Simulation summary

chalcopyrite CuGaSe2 (I-42d, tetragonal), +1% axial strain in the [001] direction by PBEsol => volume 21.5 Å³ per atom; vs expt.: unstrained CuGaSe2 (I-42d): volume = 21.76 Å³/atom (293 K, diffraction)
tetragonal intermetallic MnCoPd3Cu3 (P-4m2, tetragonal) by SevenNet-l3i5 (machine-learned potential) => volume 13.5 Å³ per atom
tetragonal GeScSbSe4 (I-4m2, tetragonal) by PET-OMat-S (machine-learned potential) => volume 25.5 Å³ per atom
Ba2SnGeSe4, 2D form by vdW-DF-cx (remark: doubtful) => ionization energy 2.79 eV